DFT results

According to r²SCAN, epsilon-zinc dihydroxide has an average volume per atom of 10 A^3/atom. Experimentally, Zn(OH)2 (P212121) has a volume of 10.65 Å³/atom (50 K, diffraction).